Computed values

[an independent-particle absorption spectrum (r2SCAN, shifted to HSE06's gap)] Cu2ZnGeSe2S2 (Pmn21), gap: HSE06, wavelength: 589, thickness: 500: calculated height of the onset of absorption above the band gap = 0.15 eV, refractive index at 589 nm = 3.03, birefringence at 589 nm = 0.174
[an independent-particle absorption spectrum (r2SCAN+rVV10, shifted to G0W0's gap)] rhombohedral Sb2Te3 (R-3m): calculated height of the onset of absorption above the band gap = 0.15 eV
[an independent-particle absorption spectrum (r2SCAN, shifted to HSE06's gap)] orthorhombic Ba2WO5 (Pnma): calculated height of the onset of absorption above the band gap = 0.08 eV, birefringence at 589 nm = 0.040, refractive index at 589 nm = 2.11
[an independent-particle absorption spectrum (r2SCAN, shifted to HSE06's gap)] tetragonal Ag2InGaS4 (I-4), gap: HSE06, wavelength: 248, thickness: 500: calculated height of the onset of absorption above the band gap = 0.11 eV, refractive index at 248 nm = 2.69, birefringence at 248 nm = 0.052
[an independent-particle absorption spectrum (r2SCAN, shifted to HSE06's gap)] K3Lu(PO4)2 (P-3), gap: HSE06, wavelength: 589, thickness: 500: calculated height of the onset of absorption above the band gap = 0.98 eV, refractive index at 589 nm = 1.62, birefringence at 589 nm = 0.008
[an independent-particle absorption spectrum (r2SCAN, shifted to HSE06's gap)] phenacite-type Zn2GeO4: calculated height of the onset of absorption above the band gap = 0.07 eV, birefringence at 589 nm = 0.024, refractive index at 589 nm = 1.77 [experimental value: refractive index 1.802 (at 589 nm, greatest principal value)]
[an independent-particle absorption spectrum (r2SCAN+rVV10, shifted to HSE06's gap)] monoclinic Ge2TeSe2 (Cc), gap: HSE06, wavelength: 589, thickness: 500: calculated height of the onset of absorption above the band gap = 0.17 eV, refractive index at 589 nm = 3.44, birefringence at 589 nm = 0.930
[r2SCAN] tetragonal ZnInGaSe4 (I-4), gap: own, wavelength: 589, thickness: 500: calculated height of the onset of absorption above the band gap = 0.04 eV, calculated Kane energy of the transition across the least direct gap = 6.74 eV, refractive index at 589 nm = 2.75, birefringence at 589 nm = 0.005
[an independent-particle absorption spectrum (r2SCAN, shifted to HSE06's gap)] BaTiOF4 (Pbcm): calculated height of the onset of absorption above the band gap = 0.00 eV, birefringence at 589 nm = 0.127, refractive index at 589 nm = 1.76
[an independent-particle absorption spectrum (r2SCAN+rVV10, shifted to HSE06's gap)] Cs2LiNbTe4 (Fddd): calculated height of the onset of absorption above the band gap = 0.17 eV, birefringence at 589 nm = 0.453, refractive index at 589 nm = 2.91
[an independent-particle absorption spectrum (r2SCAN, shifted to HSE06's gap)] CdSiP2 chalcopyrite: calculated height of the onset of absorption above the band gap = 0.71 eV, birefringence at 589 nm = 0.029, refractive index at 589 nm = 3.36 [experimental value: size of the birefringence 0.05 (chalcopyrite, at 1000 nm), refractive index 3.11 (at 1064 nm, along c, quoted index for the pump beam)]
[an independent-particle absorption spectrum (r2SCAN, shifted to HSE06's gap)] monoclinic YScO2(O2) (Cm): calculated height of the onset of absorption above the band gap = 0.21 eV, birefringence at 589 nm = 0.148, refractive index at 589 nm = 1.99
[an independent-particle absorption spectrum (r2SCAN, shifted to HSE06's gap)] tetragonal Y2Hf2O5S2 (I4/mmm): calculated height of the onset of absorption above the band gap = 0.23 eV, birefringence at 589 nm = 0.006, refractive index at 589 nm = 2.24
[an independent-particle absorption spectrum (r2SCAN, shifted to G0W0's gap)] Sr6HfO8 (Fm-3m), gap: G0W0, wavelength: 193, thickness: 500: calculated height of the onset of absorption above the band gap = 0.01 eV, refractive index at 193 nm = 2.32, birefringence at 193 nm = 0.000
[an independent-particle absorption spectrum (r2SCAN, shifted to HSE06's gap)] orthorhombic InAl2N3 (Cmc2_1), gap: HSE06, wavelength: 589, thickness: 500: calculated height of the onset of absorption above the band gap = 0.05 eV, refractive index at 589 nm = 2.24, birefringence at 589 nm = 0.034
[an independent-particle absorption spectrum (r2SCAN, shifted to G0W0's gap)] tetragonal ordered Ge0.25Si0.75 (P-4m2): calculated height of the onset of absorption above the band gap = 1.87 eV, birefringence at 589 nm = 0.007, refractive index at 589 nm = 3.76